First-principles data

Formula & Space group & Case & Method & Remark & Conduction band minimum below the vacuum level [eV] & observed \\
\hline
Si3CGe2(100) & #44 & 3.6 Å thick film & GGA-PBEsol & - & 4.26 & - \\
ordered W0.5Mo0.5O3 & #26 & isolated sheet, layer count 2 & GGA-PBE & doubtful & 8.27 & - \\
ilmenite-type magnesium metagermanate(0001) & #148 & 4.6 Å thick film & r²SCAN & - & 1.32 & - \\
antifluorite dimagnesium silicide(110) & - & 8.9 Å thick film & RPBE & - & 3.14 & - \\
AlBN2(11-20) & #160 & 4.3 Å thick film & GGA-PBE & - & 3.74 & - \\
Mo2S2SeTe & #8 & isolated sheet, layer number N = 1 & DFT-LDA & doubtful & 3.74 & - \\
CuAlTe2 (copper aluminum telluride) & #122 & (110) face, 8.6 Å thick film & revPBE & - & 3.66 & - \\
skippenite (Bi2Se2Te) & - & isolated sheet, layer count 3 & PBEsol+D3 & - & 4.93 & - \\
ordered Hf0.5Ti0.5O2(100) & #12 & 5.0 Å thick film & GGA-PBE & - & 3.23 & - \\
CdBiS2Cl(001) & #62 & 6.3 Å thick film & HSE06@PBE & - & 4.04 & - \\
NbMo2ReS8 & #6 & isolated sheet, layer count 2 & HSE06@PBE & doubtful & 4.21 & - \\
YSc3InN5(010) & #44 & 4.6 Å thick film & optB88-vdW & - & 2.83 & - \\
tetradymite-type Bi2Te2Se & R-3m & sheet, 1 layer & PBE+D3(BJ) & - & 4.46 & - \\
ordered In0.5Ga0.5N(11-20) & #156 & 8.4 Å thick film & revPBE+D3(BJ) & - & 4.41 & - \\
Li5AlO4 (pentalithium aluminate) & #59 & (010) face, 9.6 Å thick film & PBE0@PBE & - & 1.16 & - \\
In3PAsSb & Imm2 & (100) surface, 8.9 Å film & vdW-DF-cx & - & 4.00 & - \\
Mg2AsCl(11-20) & #160 & 10.9 Å thick film & DFT-LDA & - & 4.07 & - \\
ZrSe2 (zirconium(IV) selenide) & #194 & isolated sheet, layer number N = 1 & GGA-PBE & - & 5.53 & ZrSe2 (P-3m1): electron affinity 5.02 eV ((001) face, photoemission threshold minus known band gap) \\
BiSb3Te6 & #6 & isolated sheet, layer count 2 & PBE+D3(BJ) & - & 4.32 & - \\
MgLiBi(110) & #216 & 4.6 Å thick film & GGA-PBEsol & doubtful: the cells may differ in a second way, such as a distortion that only some of them made, so their differences needn't come from the stated change & 3.18 & - \\
HfZrN2Cl2 & #160 & isolated sheet, layer number N = 1 & PBE+D3(BJ) & - & 4.56 & - \\
MgSb2O6 (magnesium antimonate) & #136 & (100) face, 9.5 Å thick film & GGA-PBE & - & 6.58 & - \\
CaCN2 (calcium carbodiimide) & #166 & (11-20) face, 7.4 Å thick film & revPBE & - & 1.41 & - \\
SnHfO4(100) & #65 & 13.5 Å thick film & DFT-LDA & - & 6.35 & - \\
wurtzite cadmium(II) telluride(11-20) & #186 & 6.9 Å thick film & revPBE+D3(BJ) & - & 3.21 & CdTe (F-43m): electron affinity 4.28 eV (p-type) \\
Al2NP(11-20) & #160 & 5.2 Å thick film & HSE & - & 4.08 & - \\
Sb2Se3 & - & sheet & PBEsol+D3(BJ) & - & 4.64 & - \\
α-lithia(111) & - & 5.3 Å thick film & GGA-PBEsol & - & 1.08 & - \\
Na2LiN3O6(010) & #44 & 10.3 Å thick film & r²SCAN+rVV10 & - & 2.71 & - \\
Pb6SeS5 & C2/m & (010) surface, 12.8 Å film & optB88-vdW & - & 3.56 & - \\
K2Au2GeSe4 & - & (010)-cut slab, thickness: approx. 10 Å, indexing: ordered cell, substitution: Te for outermost Se & GGA-PBE & - & 3.72 & - \\
MgGeN2 & P3m1 & (11-20) surface, 9.6 Å film & r²SCAN & - & 3.87 & - \\